DFT results

LDA+SOC run on manganese gallium germanide (MnGaGe) (space group P4/nmm), +2.4% biaxial strain in the (001) plane finished: net spin moment = 0.5 μB/atom; vs measured: unstrained MnGaGe (P4/nmm): net moment = 0.553 μB/atom (at 4.2 K, from the saturation magnetisation)
EV93 run on intermetallic Ta2Ag9Ni (space group I4/mmm), I4/mmm order with 67% unlike pairs (remark: doubtful: a missing or small moment may come from starting with too little spin, or none) finished: net spin moment = 0.0 μB/atom
DFT-r2SCAN run on intermetallic Fe5Co2Ni5 (space group C2/m), +2.25% shear strain between [010] and [001] finished: net spin moment = 1.8 μB/atom
DFT-r2SCAN run on intermetallic FePtCuNi2 (space group Cm), R3m order with 20% unlike pairs finished: net spin moment = 0.9 μB/atom
DFT-r2SCAN run on vanadium(IV) oxide (VO2) (space group I4_1/amd) finished: net spin moment = 0.3 μB/atom
vdW-DF run on intermetallic TiIrCo4 (space group F-43m), +2.4% uniaxial strain along [001] finished: net spin moment = 1.0 μB/atom
DFT-r2SCAN run on vanadium aluminum oxide (V2AlO6) (space group C2/m) finished: net spin moment = 0.1 μB/atom
HISS run on intermetallic TaFeCo4 (space group F-43m), on the lattice of HfFeCo4 finished: net spin moment = 1.5 μB/atom
MS-B86bl run on intermetallic NbRu2CoAl2 (space group Pmma) finished: net spin moment = 0.0 μB/atom
DFT-HSE06 run on manganese iron germanide (MnFe6Ge) (space group P-6m2), +3.6% uniaxial strain along [11-20], other dimensions held finished: net spin moment = 2.7 μB/atom
DFT-r2SCAN run on Pd4Co4Si3Ge (space group Pm) finished: net spin moment = 0.4 μB/atom
DFT-HSE06 run on Ca2Cu2CoO2S2 (space group I4/mmm), on the lattice of Sr2Cu2CoO2S2 finished: net spin moment = 0.3 μB/atom
DFT-r2SCAN run on BaCo4InO7 (space group F-43m) finished: net spin moment = 1.0 μB/atom
DFT-HSE06 run on CoGa2O6 (space group Pnnm), spins ferromagnetic finished: net spin moment = 0.3 μB/atom
DFT-r2SCAN run on intermetallic FePt2Ag (space group P4/mmm), on the lattice of FePt2Zn finished: net spin moment = 1.0 μB/atom
DFT-r2SCAN run on intermetallic CoPt2Ni9 (space group P4/mmm), +1.6% uniaxial strain along [100] finished: net spin moment = 0.8 μB/atom
PBEsol+SOC run on Ca2 Cr1 I1 O3 (space group P4/nmm) finished: net spin moment = 0.4 μB/atom
DFT-HSE06 run on Li4MnVP3O12 (space group P1) finished: net spin moment = 0.3 μB/atom
r2SCAN+rVV10 run on intermetallic Ti4CoHg3 (space group P4/mmm) finished: net spin moment = 0.6 μB/atom
DFT-r2SCAN run on Ba6Cu5O15 (space group R32) finished: net spin moment = 0.3 μB/atom
DFT-PBEsol run on intermetallic YFeSn (space group P4/nmm), on the lattice of YFeGe finished: net spin moment = 0.2 μB/atom
DFT-r2SCAN run on Sr2CuP2O8 (space group C2/m) (remark: doubtful: two programs disagree under PBEsol) finished: net spin moment = 0.1 μB/atom
DFT (LDA) run on vanadium(IV) telluride (VTe2) (space group P-6m2) finished: net spin moment = 0.3 μB/atom
DFT-r2SCAN run on UAl3 (space group Pm-3m), +0.75% uniaxial strain along [001] (remark: not the ground state) finished: net spin moment = 0.7 μB/atom